First-principles data

orthorhombic Cu3BaO4 in Cmmm, #65, uniaxially strained by -2.25% along [100] by r2SCAN (remark: doubtful: the cells may be in different spin or electronic states, so their differences needn't come from the stated change) -> mean transverse strain 0.919 %
scheelite-type VScO4 in I4_1/a, #88, (001)-plane biaxial strain: +1% by SCAN+rVV10 -> calculated band gap 2.83 eV [experimental value: unstrained VScO4 (I41/amd): optical gap 3.49 eV (77 K, lowest band of the luminescence excitation spectrum)]